In2 S4 Te1 in I4/m
functional: r2SCAN+rVV10
remark: without LO-TO splitting
top zone-centre optical mode: 359 cm^-1

Ni1 O6 Pt1 Y2 in P21/c
functional: r2SCAN+U
remark: without LO-TO splitting
top zone-centre optical mode: 635 cm^-1

Br1 Cl1 Eu2 F2 in P4mm
functional: r2SCAN
remark: without LO-TO splitting
top zone-centre optical mode: 305 cm^-1

Mn1 Ni1 O8 Se2 in P-3m1
functional: r2SCAN+U
remark: has imaginary modes; without LO-TO splitting
top zone-centre optical mode: 964 cm^-1

BaNb2F11 in Ibam
functional: r2SCAN
remark: has imaginary modes; without LO-TO splitting
top zone-centre optical mode: 636 cm^-1

F1 O4 V1 Zr1 in C2/m
functional: r2SCAN
remark: without LO-TO splitting
top zone-centre optical mode: 967 cm^-1

Ba6 F1 O5 in C2/m
functional: r2SCAN
remark: without LO-TO splitting
top zone-centre optical mode: 332 cm^-1

As1 Cr1 Se1 in P213
functional: r2SCAN
remark: without LO-TO splitting
top zone-centre optical mode: 273 cm^-1

Ge1 In1 Se1 in R-3m
functional: r2SCAN+rVV10
remark: without LO-TO splitting
top zone-centre optical mode: 279 cm^-1

Al1 Co1 Mn2 in F-43m
functional: r2SCAN
remark: without LO-TO splitting
top zone-centre optical mode: 352 cm^-1

Ca1 Ge1 Se2 in Pm
functional: r2SCAN+rVV10
remark: without LO-TO splitting
top zone-centre optical mode: 208 cm^-1

LaSeCl in Pnma
functional: r2SCAN+rVV10
remark: without LO-TO splitting
top zone-centre optical mode: 240 cm^-1

Al1 Cr1 Gd3 S7 in P1
functional: r2SCAN
remark: without LO-TO splitting
top zone-centre optical mode: 480 cm^-1

Ni4 O5 Zn1 in Immm
functional: r2SCAN+U
remark: without LO-TO splitting
top zone-centre optical mode: 538 cm^-1

Mn1 Sc1 Si1 in P-62m
functional: r2SCAN
remark: without LO-TO splitting
top zone-centre optical mode: 366 cm^-1

Ca2 O13 Si3 Y3 in P63/m
functional: r2SCAN
remark: has imaginary modes; without LO-TO splitting
top zone-centre optical mode: 1017 cm^-1

Ag1 Cu1 F3 in C2/c
functional: r2SCAN
remark: without LO-TO splitting
top zone-centre optical mode: 494 cm^-1

Ni3TeO6 in R3
functional: r2SCAN+U
remark: without LO-TO splitting
top zone-centre optical mode: 679 cm^-1
expt.: highest zone-centre phonon 693 cm⁻¹ (single crystal, 4 K, polarized Raman)

BaNiFeF7 in Cc
functional: r2SCAN+U
remark: without LO-TO splitting
top zone-centre optical mode: 561 cm^-1

Be1 Cd1 S2 in I-42d
functional: r2SCAN
remark: without LO-TO splitting
top zone-centre optical mode: 527 cm^-1

AuGaSe2 in I-42m
functional: r2SCAN+rVV10
remark: without LO-TO splitting
top zone-centre optical mode: 255 cm^-1

O25 P6 Si5 in R-3
functional: r2SCAN
remark: without LO-TO splitting
top zone-centre optical mode: 1324 cm^-1

Au2 Ca1 S2 in I41/amd
functional: r2SCAN
remark: without LO-TO splitting
top zone-centre optical mode: 373 cm^-1

Cd1 Mg4 S5 in P3m1
functional: r2SCAN
remark: without LO-TO splitting
top zone-centre optical mode: 416 cm^-1

Mn2 Pt1 Se6 in C2/m
functional: r2SCAN+rVV10
remark: without LO-TO splitting
top zone-centre optical mode: 296 cm^-1

BaAgScTe3 in P21/m
functional: r2SCAN+rVV10
remark: without LO-TO splitting
top zone-centre optical mode: 226 cm^-1

monoclinic SrNb2O6
functional: r2SCAN
remark: without LO-TO splitting
top zone-centre optical mode: 888 cm^-1

NaSn2(PO4)3 in R-3
functional: r2SCAN
remark: without LO-TO splitting
top zone-centre optical mode: 1217 cm^-1

double perovskite Sr2NdBiO6
functional: r2SCAN
remark: without LO-TO splitting
top zone-centre optical mode: 644 cm^-1

CuC5O2N2H3Br in Pmc21
functional: r2SCAN+rVV10
remark: has imaginary modes; without LO-TO splitting
top zone-centre optical mode: 3372 cm^-1

Cd2 Ge2 K2 O7 in P-31m
functional: r2SCAN
remark: has imaginary modes; without LO-TO splitting
top zone-centre optical mode: 885 cm^-1

B5 La1 O10 Zn1 in P21/c
functional: r2SCAN
remark: without LO-TO splitting
top zone-centre optical mode: 1462 cm^-1